Computed values

[r²SCAN0] cerium boride CeB₆ (Pm3̄m): V/N = 10 Å³/atom; vs observed: volume 10.16 Å³/atom (338 K, diffraction)
[DFT-LDA] KEuSiS₄ (P2₁): V/N = 23 Å³/atom; vs observed: volume 24.64 Å³/atom (170 K, diffraction)
[vdW-DF-cx] CsCl-type LuPd (Pm3̄m): V/N = 20 Å³/atom; vs observed: volume 19.91 Å³/atom (diffraction)
[r²SCAN+D3] α-LiBO₂: V/N = 9 Å³/atom; vs observed: volume 9.26 Å³/atom (diffraction)
[r²SCAN+D4] Cr3Ir (Pm-3n): V/N = 13 Å³/atom; vs observed: volume 12.85 Å³/atom (diffraction)
[DFT (PBEsol)] CsSmGeSe₄ (P2₁2₁2₁): V/N = 31 Å³/atom; vs observed: volume 31.04 Å³/atom (298 K, diffraction)
[hybrid DFT (HSE06)] marcasite-type FeSe₂ (Pnnm): V/N = 17 Å³/atom; vs observed: volume 16.51 Å³/atom (148 K, diffraction)
[DFT (PBEsol)] olivine Tm₂ZnS₄: V/N = 22 Å³/atom; vs observed: volume 23.21 Å³/atom (diffraction)
[optB86b-vdW] η′-Cu₆Sn₅: V/N = 18 Å³/atom; vs observed: volume 17.78 Å³/atom (diffraction)
[rev-vdW-DF2] barium indium selenide Ba₂In₂Se₅ (Pbca): V/N = 31 Å³/atom; vs observed: volume 30.57 Å³/atom (diffraction)
[DFT (PBE)] copper indium telluride CuInTe₂ (I4̄2d): V/N = 31 Å³/atom; vs observed: volume 29.33 Å³/atom (diffraction)
[optB88-vdW] europium iridium silicide EuIr₂Si₂ (I4/mmm): V/N = 17 Å³/atom; vs observed: volume 16.78 Å³/atom (diffraction)